Calculated properties

Compound & Symmetry & Theory & Volume [Å³/atom] & observed \\
\hline
GeSe & R-3m & DFT-r2SCAN & 25.1 & GeSe (Pnma): volume 22.57 Å³/atom (diffraction) \\
FeK$_2$O$_4$ & Pnma, #62 & r2SCAN+U & 16.2 & - \\
FeLi$_3$Si$_2$O$_7$ & P2$_1$, #4 & DFT-r2SCAN & 11.0 & - \\
ordered CdGeAs$_{0.5}$P$_{1.5}$ & C2, #5 & DFT-r2SCAN & 23.1 & - \\
ordered In$_{0.5}$Ga$_{0.5}$AlO$_3$ & C2/c, #15 & DFT-r2SCAN & 11.6 & - \\
Y2Ni12Ge7 & P-6 & DFT-r2SCAN & 13.5 & - \\
NiFe$_3$Si & R$\bar{3}$m, #166 & DFT-r2SCAN & 11.2 & - \\
L10 PtNi & - & OFR2 & 12.9 & - \\
IrSc$_2$ & Fd$\bar{3}$m, #227 & DFT-r2SCAN & 19.2 & - \\
NaC$_2$H$_3$N$_4$·2H$_2$O & Pnma, #62 & r2SCAN+rVV10 & 8.7 & volume 9.27 Å³/atom (293 K, diffraction) \\
MnCd$_3$Te$_4$ & Pmm2, #25 & DFT-r2SCAN & 34.4 & - \\
PtAsP & P2$_1$3, #198 & DFT-r2SCAN & 16.8 & - \\
CrO$_2$ & Pnma, #62 & DFT-HSE06 & 10.4 & CrO2 (P42/mnm): volume 9.50 Å³/atom (diffraction) \\
SnGa$_4$Sb$_2$Te & I$\bar{4}$2m, #121 & r2SCAN+rVV10 & 28.9 & - \\
Er3Co2Ga4 & P-6 & DFT-r2SCAN & 17.9 & - \\
stannite HgCu$_2$GeTe$_4$ & - & r2SCAN+rVV10 & 28.2 & - \\
Al$_2$BeSiN$_4$ & I$\bar{4}$2m, #121 & DFT-r2SCAN & 9.4 & - \\
K$_3$BS$_3$ & P2$_1$/c, #14 & DFT-r2SCAN & 26.4 & volume 25.76 Å³/atom (diffraction) \\
Os$_4$ThB$_4$ & P4$_2$/n, #86 & DFT-r2SCAN & 12.8 & - \\
V$_3$ScO$_9$ & C2/c, #15 & r2SCAN+U & 16.5 & - \\
GdAg2In & Fm-3m & DFT-r2SCAN & 21.4 & volume 21.12 Å³/atom (diffraction) \\
MgBe2Te3 & Cc & r2SCAN+rVV10 & 25.7 & - \\
double perovskite InAgCs$_2$F$_6$ & - & r2SCAN+rVV10 & 18.1 & - \\
TiV5 & C2/m & DFT-PBEsol & 13.5 & - \\